[r²SCAN] hexagonal WO3 [P6/mmm, hexagonal]: volume = 14.9 Å^3/atom; vs expt.: volume = 14.99 Å³/atom (diffraction)